DFT-HSE06 predicts that La1 O1 S2 Sc1 (P21/m, no. 11) has a calculated lowest direct bandgap of 2.77 eV.
DFT-HSE06 predicts that thortveitite-type lutetium pyrosilicate has a calculated lowest direct bandgap of 6.51 eV, a density ρ of 6.20 g/cm3 and a formation energy with respect to competing phases of -19 meV atom⁻¹. Experimentally, Lu2Si2O7 (C2/m) has an optical gap of 7.15 eV (10 K, exciton peak in synchrotron VUV luminescence excitation) and a density of 6.23 g/cm³ (thortveitite type, monoclinic).
DFT-HSE06 predicts that Cu1 K1 Te2 Zn1 (I-4m2, no. 119) has a calculated lowest direct bandgap of 2.04 eV.
r²SCANh predicts that GaAlAs2 (R3m) has a calculated lowest direct bandgap of 2.00 eV, a density ρ of 4.51 g/cm3 and a formation energy with respect to competing phases of 2 meV atom⁻¹.
DFT-r2SCAN predicts that Al3 C3 Er1 (Pnma, no. 62) (remark: 4f levels left out) has a calculated lowest direct bandgap of 0.61 eV.
DFT-HSE06 predicts that post-perovskite magnesium metagermanate (Cmcm, no. 63) has a calculated lowest direct bandgap of 4.75 eV. Experiment gives MgGeO3 (Pbca) an optical gap of 5.68 eV (polycrystal, 295 K, diffuse reflectance).
r²SCAN+U gives ZnNiAl4O8 (F-43m) a calculated lowest direct bandgap of 3.25 eV.
DFT-r2SCAN gives N2 Pa1 (C2/m, no. 12) a calculated lowest direct bandgap of 0.99 eV.
DFT-HSE06 gives Ba1 F6 Hg1 Pb1 (P-6, no. 174) a calculated lowest direct bandgap of 4.69 eV.
r²SCAN+rVV10 gives Cs1 I3 Ti1 (P63/mmc, no. 194) a calculated lowest direct bandgap of 0.89 eV.
DFT-HSE06 gives GaTaO4 (I41md) a calculated lowest direct bandgap of 4.05 eV.
DFT-HSE06 gives lithium sulfide (Li2S) (P4/nmm, no. 129) a calculated lowest direct bandgap of 4.71 eV, a density ρ of 1.75 g/cm3 and a formation energy with respect to competing phases of 87 meV atom⁻¹. When Li2S (Fm-3m) is measured, the density is 1.66 g/cm³ (given as specific gravity).